Task: estimate the SCAN result for a 2D form of SnGeSb4Te8 (remark: doubtful).
Answer: ionisation energy 4.5 eV

Q: What does HSE06@PBE give for a 2D form of ZrMo2O8 [No. 164] (2 monolayers)?
A: The ionisation energy is 10.0 eV.

Task: estimate the GGA-PBEsol result for HfZrO4 (100) [No. 4] (15.1 Å thick film).
Answer: ionisation energy 7.1 eV

Task: estimate the HSE06@PBE result for the (001) surface of Sr2PdO3 [Immm] (19.1 Å film).
Answer: ionisation energy 4.0 eV

Q: What does rev-vdW-DF2 give for Sc2InN3 (10-10) [No. 164] (14.0 Å thick film)?
A: The ionisation energy is 4.0 eV.

Q: What does rev-vdW-DF2 give for a 2D form of BN [No. 42] (2 monolayers)?
A: The ionisation energy is 5.9 eV.

Task: estimate the vdW-DF result for the (111) surface of vacancy-ordered double perovskite Rb2PdCl6 [Fm-3m] (11.4 Å film).
Answer: ionisation energy 6.5 eV

Task: estimate the r2SCAN+D3(BJ) result for a sheet of Au2SO4 [Fddd] (4 layers).
Answer: ionisation energy 5.7 eV

Task: estimate the GGA-PBEsol result for Ga5NP3As (100) [No. 44] (7.5 Å thick film).
Answer: ionisation energy 4.9 eV

Q: What does PBE+D3(BJ) give for Ba2AgSb (110) [No. 225] (14.8 Å thick film)?
A: The ionisation energy is 2.4 eV.

Q: What does GGA-PBE give for a thin (11-20)-oriented layer of Ga2AlP2Sb (film thickness ~8 Å, plane indexed on the ordered lattice, As replacing the outermost Sb atoms)?
A: The ionisation energy is 5.0 eV.

Task: estimate the r²SCAN result for GaNO4 (100) [No. 82] (9.1 Å thick film).
Answer: ionisation energy 8.1 eV

Task: estimate the LDA result for rock-salt SnSe (001) (8.9 Å thick film).
Answer: ionisation energy 4.2 eV
Measurements on SnSe (orthorhombic (GeS-type, Pnma)) find an ionisation energy of 4.92 eV ((100) face, XPS secondary cut-off).

Q: What does PBE+D3(BJ)+SOC give for the (110) surface of zinc-blende MgSe [F-43m] (8.4 Å film)?
A: The ionisation energy is 6.2 eV.

Task: estimate the GGA-PBE result for ferroelectric LiTaO3 (11-20) (5.2 Å thick film).
Answer: ionisation energy 6.3 eV

Q: What does GGA-PBE give for a 2D form of ZrSnSSe3 [No. 8] (2 monolayers) (remark: doubtful)?
A: The ionisation energy is 5.9 eV.

Q: What does revTPSS give for the (11-20) surface of Al2PAs [R3m] (5.9 Å film)?
A: The ionisation energy is 5.5 eV.

Q: What does GGA-PBE give for the (010) surface of GeSi2N4 [P21/m] (4.4 Å film)?
A: The ionisation energy is 5.7 eV.

Q: What does rev-vdW-DF2 give for a 2D form of H4SnN2F2 [No. 12] (1 ML)?
A: The ionisation energy is 6.2 eV.

Q: What does r²SCAN give for chalcopyrite CuAlS2 (110) (3.7 Å thick film)?
A: The ionisation energy is 6.1 eV.

Task: estimate the GGA-PBEsol result for orthorhombic PbF2 (010) (7.7 Å thick film).
Answer: ionisation energy 6.6 eV

Task: estimate the GGA-PBE result for ferroelectric LiNbO3 (11-20) (10.4 Å thick film).
Answer: ionisation energy 6.7 eV

Task: estimate the PBEsol+D3(BJ) result for β-GaN (110) (11.1 Å thick film).
Answer: ionisation energy 5.8 eV
When GaN (P63mc) is measured, the ionisation energy is 7.5 eV (p-type; sum of electron affinity and band gap).

Q: What does r²SCAN give for ScInAl2N4 (11-20) [No. 156] (6.6 Å thick film)?
A: The ionisation energy is 5.0 eV.

Q: What does GGA-PBEsol give for the (110) surface of chalcopyrite CuGaS2 [I-42d] (3.8 Å film)?
A: The ionisation energy is 5.8 eV.

Q: What does GGA-PBEsol give for YF3 (10-10) [No. 164] (13.6 Å thick film)?
A: The ionisation energy is 9.0 eV.

Task: estimate the HSE06@PBE result for SrCl2 (100) [No. 58] (9.9 Å thick film).
Answer: ionisation energy 8.5 eV

Task: estimate the rev-vdW-DF2 result for a sheet of PbBr2 [Cmce] (3 layers).
Answer: ionisation energy 7.0 eV

Task: estimate the r²SCAN result for Nb2O5 (010) [No. 59] (12.8 Å thick film).
Answer: ionisation energy 6.1 eV
In the lab, Nb2O5 (phase not stated) shows an ionisation energy of 7.79 eV.

Q: What does RPBE give for SrMgO2 (001) [No. 62] (17.1 Å thick film)?
A: The ionisation energy is 5.4 eV.

Q: What does r²SCAN give for MgHg2S3 (11-20) [No. 156] (4.1 Å thick film)?
A: The ionisation energy is 6.1 eV.

Task: estimate the GGA-PBEsol result for perovskite CdSnO3 (001) (8.2 Å thick film).
Answer: ionisation energy 6.7 eV